CsCl-type sodium iodide | r²SCANh | computed min. direct gap: 3.824 eV [observed: NaI (Fm-3m): band gap 5.9 eV]
Zn₂SSe (P-4m2, No. 115) | PBE+D4 | computed min. direct gap: 1.585 eV
Sn₄Se₅S₃ (Cm, No. 8), ε_biax = -2% in the (010) plane | HSE06@PBE | computed min. direct gap: 1.166 eV
CsHgAs₃O₆ (R3, No. 146), ε_biax = -1% in the (0001) plane | TPSS | computed min. direct gap: 2.067 eV
Zn₂CdO₃ (Cmc2₁, No. 36), ε_biax = +3% in the (001) plane | DFT-PBE | computed min. direct gap: 0.320 eV
Mg₂SeS (P6₃mc, No. 186) | HSE06@PBE | computed min. direct gap: 3.747 eV
InAlN₂ (P3m1, No. 156) | GW (G₀W₀@PBE) | computed min. direct gap: 1.508 eV [observed: Al0.5In0.5N (alloy, wurtzite, P63mc): optical gap 2.56 eV (film, sputtered on sapphire, degenerate n-type 10^20-10^21 cm-3, Burstein-Moss shifted)]
CdF2 (P42/mnm) | GW (G₀W₀@PBE) | computed min. direct gap: 5.534 eV [observed: CdF2 (Fm-3m): smallest direct gap 8.7 eV]